Calculated properties

Calculations on MgO8Si2Sr3 (C2/c, no. 15) with HSE06 yield a calculated bandgap of 6.58 eV. As measured, MgO8Si2Sr3 (monoclinic P21/a, P21/c) has a band gap of 5.96 eV (powder, diffuse reflectance spectroscopy). With r2SCAN, we obtain for a (001)-oriented surface of Cu5LiTa2Te8 (P-4m2, no. 115) an IP of 4.78 eV. Calculations on AgKTe2Zn (Pnma, no. 62) (temperature: 300) with r2SCAN+rVV10 yield a r2SCAN Boltzmann-transport lattice thermal conductivity κ_l along the best-conducting direction at room temperature of 0.76 W m-1 K-1, a κ_L (avg., isotopically pure, 300 K, r2SCAN-BTE) of 0.62 W m-1 K-1, a four-phonon (4ph) share of scattering among the phonons responsible for heat transport at room temperature from the Peierls–Boltzmann equation in r2SCAN of 11.8 %, a Λ at κ_cum/κ_L = 0.5 (r2SCAN phonon BTE, 300 K) of 18.6 nm, an a-axis lattice thermal conductivity at room temperature (r2SCAN, phonon BTE) of 0.50 W m-1 K-1 and a lattice thermal cond. κ_latt ∥ b (T = 300 K, r2SCAN, Boltzmann eq.) of 0.76 W m-1 K-1. With r2SCAN, we obtain for Ga4O11V2 (P213, no. 198) an electronic part of the relative permittivity (ε_el) of 3.26, a lowest zone-centre optical mode frequency of 26 cm⁻¹ and a highest Γ-point phonon frequency including LO–TO splitting of 1088 cm⁻¹. Calculations on Ca3O15Si3Ti2Zr (C2/c, no. 15) with PBE0 yield an average volume per atom of 11.9 Å³ per atom. With r2SCAN+rVV10, we obtain for AsKSr2 (R-3m, no. 166) an average volume per atom of 51.1 Å³ per atom. With r2SCAN with independent particles and HSE06's gap, we obtain for Pb4Lu2O7 (P-42m) a polarization-dependent absorption edge shift of 1.19 eV, an ion-clamped dielectric constant within the independent-particle approximation (IPA) of 5.47, a photovoltaic efficiency limit for an absorber thickness of 500 nm of 22.4 % and an absorption coefficient at 589 nm of 1.51 per μm. With r2SCAN, we obtain for Cd3Ge3Nd2Zn3 (P-62m, no. 189) an incompressibility of 79 GPa. With r2SCAN, we obtain for C2NbZr (P-3m1, no. 164) an E_form of -0.82 eV atom⁻¹. Calculations on Pd3Sb4Zr3 (I-43d, no. 220) with r2SCAN yield a magnetic moment of 0.00 μB/atom. Calculations on Mo4P3Te2 (R-3m, no. 166) with the Boltzmann equation for a metal (r2SCAN, scaled by Ziman's formula, with PBEsol's spin-orbit correction) yield a ρ_ph(77 K) from Ziman's formula (r2SCAN, with any SOC correction) of 4.80 μΩ·cm. With HSEsol, we obtain for Al3GeLiSb2 (Imm2, no. 44) a magnetic moment of 0.00 μB/atom. With the Boltzmann equation for a metal (on r2SCAN's electron-phonon coupling, with PBEsol's spin-orbit correction), we obtain for Hf5CuSb3 (P63/mcm) (spin-orbit: if heavy) a resistivity due to electron-phonon scattering at room temperature of 54.21 μΩ·cm, an electrical resistivity due to phonon scattering at room temperature in the direction of highest conductivity (r²SCAN plus any spin-orbit coupling correction) of 28.64 μΩ·cm, a maximum-to-minimum directional resistivity ratio from r2SCAN with any spin-orbit coupling correction of 3.42, an electron MFP at room temperature of 4.9 nm, an electron transport relaxation time τ_tr at room temperature (Drude model, r2SCAN, incl. any SOC correction) of 11.3 fs and an electrical resistivity of a square nanowire 8 nm wide at room temperature (r2SCAN, with any SOC correction) of 38.9 μΩ·cm. With PBEsol, we obtain for Ge3In3Li2 (P63cm, no. 185) a magnetic moment of 0.00 μB/atom. Calculations on a (110)-oriented surface of Sc3Se4 (Pm-3m, no. 221) with r2SCAN yield a work function Φ of 3.76 eV. With PBEsol, we obtain for MoO3-II (P21/m, no. 11) a n_∞ (PBEsol) of 2.34 and an energy of the lowest phonon connecting the band edges of 11.2 meV. As measured, MoO3 (Pnma) has a refractive index of 2.3.